Computed values

ScZrV2P2 (I4mm) was studied in RPA@r2SCAN, where its heat of formation equals -1.16 eV atom⁻¹. BaHgS2 (R-3m) was studied in HSE06 hybrid DFT, where its heat of formation equals -1.28 eV atom⁻¹. Within vdW-DF-C09, cubic lanthanum dihydride is found to have a heat of formation of -0.74 eV atom⁻¹. Experiment gives it a formation enthalpy of -208 kJ/mol (roughly). CoCd3O4 (Pmmm) was studied in DFT (PBEsol), where its heat of formation equals -0.85 eV atom⁻¹. TiHfMoSi6 (P2) was studied in vdW-DF-cx (remark: doubtful: it includes the strain energy of another functional's geometry), where its heat of formation equals -0.57 eV atom⁻¹. ordered Ga0.2Al0.8Sb (I-4m2) was studied in optB86b-vdW, where its heat of formation equals -0.15 eV atom⁻¹. RbY2AgS4 (P-6m2) was studied in DFT-LDA, where its heat of formation equals -1.73 eV atom⁻¹. TaPt (P4/mmm) was studied in PET-OMat-S (machine-learned potential), where its heat of formation equals -0.65 eV atom⁻¹. ordered CdSn0.5Si0.5P2 (I-4) was studied in mBEEF, where its heat of formation equals -0.19 eV atom⁻¹. Within r2SCAN meta-GGA, Ga4N3P (I-42m) is found to have a heat of formation of -0.46 eV atom⁻¹. AuLaO2 (P21/m) was studied in r2SCAN meta-GGA, where its heat of formation equals -2.37 eV atom⁻¹. Within r2SCAN meta-GGA, Ag2ScBO4 (I-4) is found to have a heat of formation of -1.96 eV atom⁻¹.